{"formula": "Mn2PtPd5", "sg": "P4/mmm", "xc": "PET-OMat-S (machine-learned potential)", "remark": "without LO-TO splitting", "highest phonon wavenumber at q = 0 (without LO–TO splitting) [cm^-1]": 208}
{"formula": "SnSiGe", "sg": "Cm", "case": "+1.6% biaxial strain in the (100) plane, other dimensions held", "xc": "DFT-PBE", "remark": "without LO-TO splitting", "highest phonon wavenumber at q = 0 (without LO–TO splitting) [cm^-1]": 364}
{"formula": "cuprite-type disilver oxide", "case": "-1% biaxial strain in the (001) plane", "xc": "DFT-PBEsol", "remark": "without LO-TO splitting", "highest phonon wavenumber at q = 0 (without LO–TO splitting) [cm^-1]": 573, "lab value": "unstrained Ag2O (Pn-3m): highest zone-centre phonon = 540 cm⁻¹ (powder, 300 K, far-infrared absorption)"}
{"formula": "ordered W0.25Mo0.75", "sg": "Cmmm", "case": "-4.5% uniaxial strain along [010], other dimensions held", "xc": "DFT-PBEsol", "remark": "without LO-TO splitting", "highest phonon wavenumber at q = 0 (without LO–TO splitting) [cm^-1]": 287}
{"formula": "TaAs (tantalum monoarsenide)", "sg": "I41md", "case": "+1% biaxial strain in the (001) plane, other dimensions held", "xc": "DFT-PBE", "remark": "without LO-TO splitting", "highest phonon wavenumber at q = 0 (without LO–TO splitting) [cm^-1]": 245, "lab value": "TaAs (I41md): highest zone-centre phonon = 261 cm⁻¹ (at room temperature, by polarised Raman scattering, on a single crystal)"}
{"formula": "β-cobalt monoaluminide", "case": "at 6 GPa", "xc": "MEAM (force field)", "remark": "without LO-TO splitting", "highest phonon wavenumber at q = 0 (without LO–TO splitting) [cm^-1]": 312}
{"formula": "HfZr2O6", "sg": "C2", "xc": "DFT-PBEsol", "remark": "without LO-TO splitting", "highest phonon wavenumber at q = 0 (without LO–TO splitting) [cm^-1]": 939}
{"formula": "AlAs (aluminium arsenide)", "sg": "P63mc", "case": "on the lattice of AlP", "xc": "DFT-PBEsol", "remark": "without LO-TO splitting", "highest phonon wavenumber at q = 0 (without LO–TO splitting) [cm^-1]": 407, "lab value": "unstrained AlAs (zinc blende, F-43m): highest zone-centre phonon = 363 cm⁻¹ (Raman)"}
{"formula": "SbAlAs2", "sg": "P3m1", "xc": "DFT-PBE", "remark": "without LO-TO splitting", "highest phonon wavenumber at q = 0 (without LO–TO splitting) [cm^-1]": 237}
{"formula": "ordered Al0.25In0.5Ga0.25As", "sg": "P-42m", "case": "+1.6% uniaxial strain along [001], other dimensions held", "xc": "DFT-PBEsol", "remark": "without LO-TO splitting", "highest phonon wavenumber at q = 0 (without LO–TO splitting) [cm^-1]": 327}
{"formula": "SrB6 (strontium boride)", "sg": "Pm-3m", "case": "-0.8% uniaxial strain along [110]", "xc": "PET-OMAD-S (machine-learned potential)", "remark": "without LO-TO splitting", "highest phonon wavenumber at q = 0 (without LO–TO splitting) [cm^-1]": 1192}
{"formula": "BaSnTi2O6", "sg": "Amm2", "xc": "SevenNet-l3i5+D3(BJ) (machine-learned potential)", "remark": "without LO-TO splitting", "highest phonon wavenumber at q = 0 (without LO–TO splitting) [cm^-1]": 641}
{"formula": "ordered InTe0.25Se0.25S0.5", "sg": "P3m1", "xc": "DFT (LDA)", "remark": "without LO-TO splitting", "highest phonon wavenumber at q = 0 (without LO–TO splitting) [cm^-1]": 266}
{"formula": "Sn4AlInN2", "sg": "P-6m2", "xc": "PET-OMAD-S (machine-learned potential)", "remark": "without LO-TO splitting", "highest phonon wavenumber at q = 0 (without LO–TO splitting) [cm^-1]": 214}
{"formula": "MoSeTe", "sg": "P63mc", "case": "+1.6% biaxial strain in the (0001) plane", "xc": "PET-OMat-S+D3(BJ) (machine-learned potential)", "remark": "without LO-TO splitting", "highest phonon wavenumber at q = 0 (without LO–TO splitting) [cm^-1]": 320}
{"formula": "GeSi5", "sg": "Imm2", "xc": "DFT-PBEsol", "remark": "without LO-TO splitting", "highest phonon wavenumber at q = 0 (without LO–TO splitting) [cm^-1]": 500}